Q: What does PBEsol+D3(BJ) give for the (001) surface of Mg3Zn2O5 in Immm (15.0 Å film)?
A: The calculated smallest valence-to-conduction band gap at the same k-point is 1.298 eV.

Q: What does DFT (PBE) give for tetragonal ordered Ge₀.₅Si₀.₅O₂ (1 0 0) in P4̄2₁m (t_film = 4.3 Å)?
A: The calculated smallest valence-to-conduction band gap at the same k-point is 3.179 eV.

Q: What does HSE06@PBE give for wurtzite Si₀.₅Ge₀.₅ in P6₃mc?
A: The calculated smallest valence-to-conduction band gap at the same k-point is 1.043 eV.

Task: estimate the GLLB-SC result for the (11-20) surface of HgZnS2 in R3m (5.9 Å film).
Answer: calculated smallest valence-to-conduction band gap at the same k-point 2.809 eV

Q: What does WC give for tetragonal AlIn₂Sb₃ (1 0 0) in I4̄m2 (t_film = 6.8 Å) (remark: doubtful: the gap is so narrow that the bands may be crossed or inverted)?
A: The calculated smallest valence-to-conduction band gap at the same k-point is 0.547 eV.

Task: estimate the DFT (PBEsol) result for BAlN2 in Pmn21.
Answer: calculated smallest valence-to-conduction band gap at the same k-point 4.447 eV

Q: What does RPBE give for the (001) surface of SnF2 in P41212 (10.7 Å film)?
A: The calculated smallest valence-to-conduction band gap at the same k-point is 3.417 eV.

Q: What does HSE06@PBE give for a freestanding sheet of triclinic NbS₂Br₂ in P1̄ (2-layer)?
A: The calculated smallest valence-to-conduction band gap at the same k-point is 2.478 eV.

Task: estimate the HSE06@PBE result for a freestanding sheet of ε-InSe (3-layer).
Answer: calculated smallest valence-to-conduction band gap at the same k-point 1.430 eV
In the lab, InSe (P-6m2) shows an optical gap of 1.9 eV (film, 2 layers, 300 K, photoluminescence).

Q: What does DFT (r2SCAN) give for hexagonal BAs in P6₃/mmc (remark: doubtful: the gap is so narrow that the bands may be crossed or inverted)?
A: The calculated smallest valence-to-conduction band gap at the same k-point is 0.193 eV.
In experiments on BAs (F-43m), the smallest direct gap is 4.12 eV (298 K, ellipsometry).

Q: What does HSE06@PBE give for the (11-20) surface of GeSi5 in P3m1 (7.7 Å film, hydrogen-capped)?
A: The calculated smallest valence-to-conduction band gap at the same k-point is 1.846 eV.

Q: What does HSE06@PBE give for a freestanding sheet of trigonal MoSSe in P3̄m1 (1-layer-thick film)?
A: The calculated smallest valence-to-conduction band gap at the same k-point is 2.311 eV.